r²SCAN run on NaCd₂ in I4/mmm, #139 finished: energy of formation = -0.06 eV/atom; vs measured: NaCd2 (Fd-3m): formation enthalpy = -8.5 kcal/mol (298 K)
r²SCAN+U run on MgVSiO4 in Cmcm finished: energy of formation = -2.81 eV/atom
r²SCAN+U run on potassium monoferrite in P6₃22, #182 finished: energy of formation = -1.69 eV/atom; vs measured: KFeO2 (Pbca): formation enthalpy = -691 kJ/mol (298 K, thermochemical tables)
GGA-PBE run on OsGe4P4 in P1, compare: mixture finished: volume in PBE = 18.61 Å³ per atom, formation energy in PBE = -0.182 eV per atom
HSE run on KLuHgF₆ in Imm2, #44 finished: calculated band gap = 5.04 eV
HSE run on In₂GeP₂ in R3m, #160 finished: calculated least direct gap = 0.72 eV
r²SCAN run on Tb3Pd3Sb4 in I-43d finished: energy of formation = -1.04 eV/atom
r²SCAN run on Tl₂AgSbSe₄ in I4̄2m, #121 finished: net moment = 0.00 μB/atom
r²SCAN+rVV10 run on KPbCl₃ in Pm3̄m, #221 finished: net moment = 0.00 μB/atom
r²SCAN run on Ti₄SnC₂S in P6̄m2, #187 finished: shear modulus = 110 GPa, Young's modulus = 269 GPa
r²SCAN run on CaMn3Fe3P4 in P-6m2 finished: largest atomic moment = 3.18 μB, magnetisation = 0.00 T, size of the spin polarisation at Fermi level = 0.0 %, lead of parallel spins over the best other order = -32.8 meV per magnetic atom
GGA-PBE run on ErPdAl₂ in Cmcm, #63 finished: volume = 18.8 Å³/atom
HSE run on antimony tritelluride in I4̄3d, #220 finished: calculated least direct gap = 1.57 eV
r²SCAN+U+rVV10 fit to orders, Monte Carlo run on cubic perovskite caesium manganese chloride finished: Néel temperature by the fit to orders = 84 K; vs measured: CsMnCl3 (CsMnCl3 I (rhombohedral, 9-layer), R-3m): Néel temperature = 67 K (neutron diffraction)
GGA-PBE run on Hf₃Si₂ in P4/mbm, #127 finished: density = 10.84 g/cm³, energy above competing phases = -22 meV/atom, cohesive energy = 6.47 eV/atom, states at Fermi level = 0.72 per eV per atom; vs measured: density = 10.92 g/cm³ (U3Si2 type)
GGA-PBE run on ErOs2Si2 in I4/mmm finished: energy of formation = -0.70 eV/atom
r²SCAN+U fit to orders, Monte Carlo run on KNiO₂ in P2₁2₁2₁, #19, transition: Néel finished: Néel temperature by the fit to orders = 483 K
GGA-PBE run on TiHg in P4/mmm, #123 finished: energy of formation = -0.04 eV/atom
PBE+U run on La₄CuMn₃O₁₂ in P1̄, #2 finished: energy of formation = -2.75 eV/atom
r²SCAN+rVV10 run on ReCl2F2 in I4/mmm finished: volume = 22.0 Å³/atom
an independent-particle absorption spectrum (r²SCAN+rVV10, shifted to HSE06's gap) run on Rb2CuP in Cmcm, gap: HSE06, wavelength: 589, thickness: 500 finished: calculated height of the onset of absorption above the band gap = 0.51 eV, spread of the onset of absorption between polarisations = 0.50 eV, absorption coefficient at 589 nm = 0.61 per μm, limiting solar efficiency of a film 500 nm thick = 16.8 %, refractive index at 589 nm = 2.77, birefringence at 589 nm = 0.571
r²SCAN run on LiCuGa2Se4 in I-4, species: H2O, start: crystal finished: energy given off on taking up H2O = 0.65 eV per molecule, mass that the first step takes up as H2O = 0.0 %
r²SCAN+rVV10 run on K2AgTaSe4 in Fddd finished: density = 4.76 g/cm³, energy above competing phases = -13 meV/atom, cohesive energy = 4.07 eV/atom
r²SCAN run on Mg5Ni3Sb in P2, no spin finished: volume = 16.8 Å³/atom
r²SCAN run on PdPtBe₂ in I4/mmm, #139 finished: volume = 11.2 Å³/atom
r²SCAN+U run on FrTi2F6 in C2/c finished: energy of formation = -3.46 eV/atom
HSE run on RbAgS in Pnma, #62 finished: calculated band gap = 3.21 eV
HSE run on PbCdO₂F₂ in Fdd2, #43 finished: calculated band gap = 1.15 eV
r²SCAN0 run on cesium fluoroborate in I4₁/amd, #141 finished: calculated band gap = 11.50 eV
GGA-PBE run on hexagonal chromium disilicide finished: net moment = 0.00 μB/atom
r²SCAN run on VW₈ in I4/mmm, #139 finished: density = 17.96 g/cm³, energy above competing phases = -5 meV/atom, cohesive energy = 7.65 eV/atom, states at Fermi level = 0.35 per eV per atom
r²SCAN run on VNiB in Cmcm, #63 finished: energy of formation = -0.58 eV/atom